DFT results

Within GGA-PBEsol, delafossite AgInO2 (space group R-3m) (biaxially strained by +1% in the (0001) plane) is found to have a cell volume per atom of 14.8 Å³ per atom. Measurements on unstrained AgInO2 (R-3m) find a volume of 14.63 Å³/atom (diffraction).
Ga4SeTe5 (space group R-3m) was studied in rev-vdW-DF2, where its cell volume per atom equals 25.9 Å³ per atom.
Within SevenNet-l3i5 (machine-learned potential), HfSnO4 (space group Pnc2) is found to have a cell volume per atom of 12.4 Å³ per atom.
La4Zr3O12 (space group R-3) was studied in GGA-PBE, where its cell volume per atom equals 14.1 Å³ per atom.
Within PBE+D3(BJ), SbNbP2Cl2 (space group P-6m2) is found to have a cell volume per atom of 23.7 Å³ per atom.
Cd3HgZnTe5 (space group Cm) was studied in GGA-PBEsol, where its cell volume per atom equals 32.9 Å³ per atom.
YVO3 (space group P63/mmc) was studied in PET-OMat-S (machine-learned potential), where its cell volume per atom equals 13.1 Å³ per atom. When YVO3 (Pnma) is measured, the volume is 11.14 Å³/atom (diffraction).
B2 NiAl (biaxially strained by +0.8% in the (111) plane) was studied in GGA-PBEsol, where its cell volume per atom equals 11.9 Å³ per atom. In the lab, unstrained NiAl (Pm-3m) shows a volume of 11.96 Å³/atom (diffraction).